{"compound": "Ta2Ni5S10", "space_group": "P2/m", "method": "DFT-PBE", "magnetic moment [μB per atom]": 0.00}
{"compound": "BiTlP2S6", "space_group": "P21", "observed": "optical gap = 1.81 eV (at 298 K, by diffuse reflectance), band gap = 1.81 eV (optical)", "method": "DFT-HSE06", "calculated least direct gap [eV]": 2.50, "calculated band gap with spin-orbit coupling [eV]": 1.70}
{"compound": "potassium hexafluoroplatinate(V)", "space_group": "R-3", "method": "DFT-r2SCAN", "density [g/cm³]": 5.04, "energy above competing phases [meV/atom]": -54, "cohesive energy [eV/atom]": 3.41, "states at Fermi level [per eV per atom]": 0.76}
{"compound": "Ti3Be3N5", "space_group": "R3m", "method": "DFT-r2SCAN", "magnetic moment [μB per atom]": 0.00}
{"compound": "HgCuMgSc", "space_group": "F-43m", "method": "DFT-r2SCAN", "bulk modulus [GPa]": 83}
{"compound": "TlNO2", "space_group": "C2/c", "observed": "TlNO2 (cubic, Pm-3m): formation enthalpy = -142 kJ/mol (298 K)", "method": "DFT-r2SCAN", "formation energy [eV per atom]": -0.40}
{"compound": "EuH2B2O5", "space_group": "P31m", "method": "r²SCAN+U, with Eu²⁺ and U = 5 eV", "position of the lowest empty 4f level by r2SCAN+U [eV]": 13.2, "position of the highest filled 4f level by r2SCAN+U [eV]": 2.3}
{"compound": "Zn2(Se2)2·11H2O", "space_group": "P21", "method": "r²SCAN+rVV10", "energy above competing phases [meV/atom]": 33}